DFT results

Calculations on the (110) surface of Zr (space group Fm-3m) with r2SCAN meta-GGA yield a WF of 3.2 eV. When Zr (phase not stated) is measured, the work function is 4.12 eV (Richardson value, thermionic emission).
Calculations on Hf5Ga3 (space group P63/mcm) with r2SCAN meta-GGA yield an E_form of -0.5 eV per atom. Experiment gives Hf5Ga3 (P63/mcm) a formation enthalpy of -360 kJ/mol, or -0.47 eV per atom (give or take 0.022, by direct synthesis calorimetry).
Calculations on ScMnOs (space group Imma) with r2SCAN meta-GGA yield an E_form of -0.4 eV per atom.
With derived from HSE06, and from the study of doping limits (r2SCAN, against HSE06's band edges), we obtain for CuIn3P2Te2 (space group Fmm2) an energy span from the hole-doping limit to the electron-doping limit of 0.39 eV.
Calculations on Cd2SbI (space group I-42d) with HSE06 hybrid DFT yield a calculated energy band gap of 1.4 eV.
With DFT-LDA, we obtain for CsCl-type PdBe a magnetization M of 0.0 μB per atom.
With r2SCAN meta-GGA, we obtain for Co15GaB16 (space group Cm) an atomic volume of 8 Å³ per atom.
With r2SCAN+rVV10, we obtain for La4Mg3Sn (space group R-3m) an E_form of -0.3 eV per atom.
Calculations on HgIn2S4 (space group Fd-3m) with HSE06 hybrid DFT yield a calculated minimum direct band gap of 1.70 eV and a calculated E_g (with SOC) of 1.42 eV. Experiment gives it a smallest direct gap of 1.75 eV (optical reflection) and a band gap of 2.0 eV (spinel).
Calculations on Pm2InTe (space group Cmcm) with r2SCAN meta-GGA yield a density ρ of 7.16 g cm⁻³, an energy above the lowest-energy combination of other phases of -16 meV/atom and a DOS at the Fermi level of 0.50 per eV per atom.
Calculations on AcRh2In2 (space group P4/nmm) with r2SCAN meta-GGA yield a contribution of {001} to the surface area of the equilibrium crystal shape (ECS) of 1.8 %.
Calculations on CdSiN2 (space group I-42d) with HSE06 hybrid DFT yield a calculated minimum direct band gap of 3.63 eV.